Compound & Space group & Case & Functional & Remark & Result & lab value \\
\hline
InAlO3 & R-3 & - & MACE-MPA-0 (machine-learned potential) & - & elastic constant C44 80.48 GPa; Poisson's ratio (Hill average) 0.295; longitudinal speed of sound in a polycrystal 7.221 km/s; transverse speed of sound in a polycrystal 3.891 km/s; elastic Debye temperature 584.9 K & - \\
ordered Na$_{0.5}$Li$_{0.5}$Cl$_{0.5}$Br$_{0.5}$ & R3m, No. 160 & -2.25% [0001] uniaxial strain & MS2 & - & mean electron effective mass 0.41 m_e & - \\
ordered GaP$_{0.5}$Sb$_{0.5}$ & R3m, No. 160 & - & PBE & - & lattice constant a 4.146 Å; lattice constant c 20.39 Å; density 4.796 g/cm³; mean distance to the nearest neighbour 2.465 Å; shortest distance from P to its first shell of neighbours 2.380 Å; longest distance from P to its first shell of neighbours 2.497 Å & - \\
Al$_5$P$_4$Bi & I$\bar{4}$, No. 82 & - & PBEsol & without LO-TO splitting & highest zone-center phonon frequency 423 cm-1 & - \\
rh-In$_2$O$_3$ & - & - & WC & - & calculated band gap 1.09 eV & band gap 3.0 eV (corundum type, approximate) \\
wurtzite InP & P6$_3$mc, No. 186 & - & SCAN & - & shear modulus (Hill average) 35.08 GPa; Young's modulus (Hill average) 90.06 GPa; elastic constant C11 119.7 GPa; elastic constant C12 49.43 GPa; elastic constant C13 36.41 GPa & InP (F-43m): shear modulus 33 GPa, Young's modulus 89 GPa \\
cubic ScN & - & +3.6% (001) biaxial strain & PW91 & - & energy relative to the unstrained cell 34.95 meV/atom; mean in-plane stress, positive in tension 12.53 GPa & - \\
YMoSe$_3$ & P3m1, No. 156 & - & LDA & - & density of states within about 0.2 eV of the Fermi level 0.890 states/eV per atom; spin polarisation near the Fermi level -0.95 %; largest spin moment on one atom 0.093 μB & - \\
K$_2$ZrO$_3$ & Pnma, No. 62 & [001], [010] shear strain component = +2.25% & r2SCAN & - & mean distance to the nearest neighbour 2.219 Å; shortest distance from O to its first shell of neighbours 1.909 Å; longest distance from O to its first shell of neighbours 2.109 Å & - \\
SrCu$_2$O$_3$ & Cmmm, No. 65 & at 4.5 GPa & r2SCAN & - & volume 12.6 Å³/atom & - \\
K$_2$TaBiO$_6$ & P4/mmm, No. 123 & - & LDA & - & volume 13.4 Å³/atom & - \\
ZrNbMo2N4 & P2/m & +1.5% biaxial strain in the (001) plane & PET-OMat-S (machine-learned potential) & - & volume 11.1 Å³/atom & - \\
ZnHgBr4 & - & sheet & HSE06@PBE & - & calculated band gap 3.19 eV & - \\
Li$_3$OCl & Pm$\bar{3}$m, No. 221 & +1.5% (111) biaxial strain & PET-OMAD-S+D3(BJ) (machine-learned potential) & - & energy relative to the unstrained cell 2.147 meV/atom; mean in-plane stress, positive in tension 2.139 GPa & - \\
WCrO$_6$ & Pm, No. 6 & - & PBE & doubtful: it includes the strain energy of another functional's geometry & formation energy -1.84 eV/atom & - \\
Tl$_4$TiSnF$_{12}$ & P$\bar{3}$m1, No. 164 & - & r2SCAN+rVV10 & - & hole mass (harmonic mean over directions) 1.679 m_e & - \\
Ba3RhSbO7 & I4mm & - & r2SCAN & - & calculated band gap 0.00 eV & - \\
Zn$_3$O$_4$ & Fd$\bar{3}$m, No. 227 & -1.2% (111) biaxial strain & PBEsol & - & lattice constant a 8.372 Å; density 5.891 g/cm³; mean distance to the nearest neighbour 1.959 Å; shortest distance from Zn to its first shell of neighbours 1.930 Å; longest distance from Zn to its first shell of neighbours 2.027 Å; strain normal to the (111) plane 1.154 % & - \\
ordered Ge$_{1.5}$Si$_{1.5}$N$_4$ & Pm, No. 6 & +1.5% [100] uniaxial strain & PBE & - & longest distance from Si to its first shell of neighbours 1.785 Å; mean transverse strain -0.415 % & - \\
NaMn$_2$F$_7$ & Cmmm, No. 65 & - & r2SCAN & - & net magnetic moment 0.00 μB/atom & - \\
AuCd3 & Pm-3m & - & PBEsol & - & volume 19.2 Å³/atom & AuCd3 (P63cm): volume 20.38 Å³/atom (diffraction) \\
ScLaCrGa$_6$ & F$\bar{4}$3m, No. 216 & - & r2SCAN & doubtful: it includes the strain energy of another functional's geometry & formation energy -0.45 eV/atom & - \\
CoPd$_3$Si$_4$ & Pm, No. 6 & -2.4% (001) biaxial strain & PBEsol & - & lattice constant a 5.336 Å; lattice constant b 3.261 Å; lattice constant c 6.160 Å; density 7.600 g/cm³; mean distance to the nearest neighbour 2.344 Å; shortest distance from Si to its first shell of neighbours 2.290 Å & - \\
Cd3SeTe2 & P63mc & - & PBE & - & formation energy -0.50 eV/atom & - \\